compound; symmetry; system; functional; remark; result; experiment
paraguanajuatite (Bi2Se3); -; -; vdW-DF3-opt2; -; net magnetic moment 0.0 μB/atom; -
ZnIn2GeN4; Pna21; -; r2SCAN; -; calculated band gap 0.8 eV; -
Tl7Pb15Bi5O; R3m; (21-31) surface; r2SCAN+rVV10; -; surface energy 0.5 J/m2; -
Be4Te3Se; I-42m; start: r²SCAN; G0W0 from r2SCAN; -; "least direct gap by G0W0 from r2SCAN 3.37 eV; excess of the least direct gap over the band gap by G0W0 from r2SCAN 0.00 eV"; -
realgar (As4S4); -; -; HSE06; -; calculated band gap 2.5 eV; band gap = 2.4 eV (single crystal, photoconductivity threshold)
CuZnScS3; R3m; -; r2SCAN; -; bulk modulus 85 GPa; -
CdP8N14; Cmce; -; r2SCAN+rVV10; -; bulk modulus 139 GPa; -
BaAuSb; F-43m; (210) surface; r2SCAN; perhaps lowered by a distortion; surface energy 0.2 J/m2; -